Computed values

TiCr2VC2 in P6_3/mmc, hexagonal | OFR2 (remark: doubtful) | magnetic moment 0.01 μB per atom
BaMgO2 in P4/mmm, tetragonal | LDA | bulk modulus K 101 GPa
HfSc2PdCu2Zn3 in Amm2, +0.75% biaxial strain in the (001) plane | r2SCAN | lattice constant a 3.426 Å | lattice parameter b 12.32 Å | c 6.998 Å | calculated density 7.847 g/cc | mean nearest-neighbour distance 2.619 Å | shortest Sc–neighbor distance in the first coordination shell 2.762 Å
hexagonal K3Bi in P63/mmc | r2SCAN | average volume per atom 45.2 Å³ per atom; vs observed: volume = 45.17 Å³/atom (diffraction)
NbSiC2 in R3m, rhombohedral | r2SCAN | calculated electronic band gap 0.00 eV
MoB4 in Immm, orthorhombic | PBEsol | formation energy -0.21 eV per atom
W2MoVTe8 in P3m1, trigonal, +0.75% biaxial strain in the (0001) plane | HSE06 | magnetic moment 0.08 μB per atom
HfTaW2C4 in C2/m, monoclinic | r2SCAN | calculated electronic band gap 0.00 eV